First-principles data

[PET-OMAD-S (machine-learned potential)] GaAl₃NAs₃ (P3m1): volume = 19.4 Å³/atom
[rev-vdW-DF2] Sn₂MoSe₂Te₄ (P3m1): volume = 26.7 Å³/atom
[SevenNet-0 (machine-learned potential)] PuSi (Pnma): volume = 22.4 Å³/atom [experiment: volume = 21.85 Å³/atom (diffraction)]
[r²SCAN] CaMnCl₅ (C2/c): volume = 25.9 Å³/atom
[r²SCAN] MoRu₄Ge₃ (I4/mmm): volume = 14.0 Å³/atom
[GGA-PBEsol] Hf₂NbIn (Cmcm): volume = 20.0 Å³/atom
[HSE] CoCu₂In₄ (R3̄m) (remark: doubtful): volume = 19.2 Å³/atom
[LDA] K₂N₂Cl (C2/m), +1.5% uniaxial strain along [100]: volume = 21.1 Å³/atom
[HSE] PdPtSi₂ (P4mm), +1% uniaxial strain along [100]: volume = 14.2 Å³/atom
[HSE] Na₂AgTlF₆ (R3), at 2.5 GPa: volume = 14.6 Å³/atom
[r²SCAN] Mg₃Hg₃Se₄Te₂ (P3m1), at 2 GPa: volume = 28.9 Å³/atom
[HSE06+D3] C₆I₂N₄S₂ (P2₁/c), at 6 GPa: volume = 14.3 Å³/atom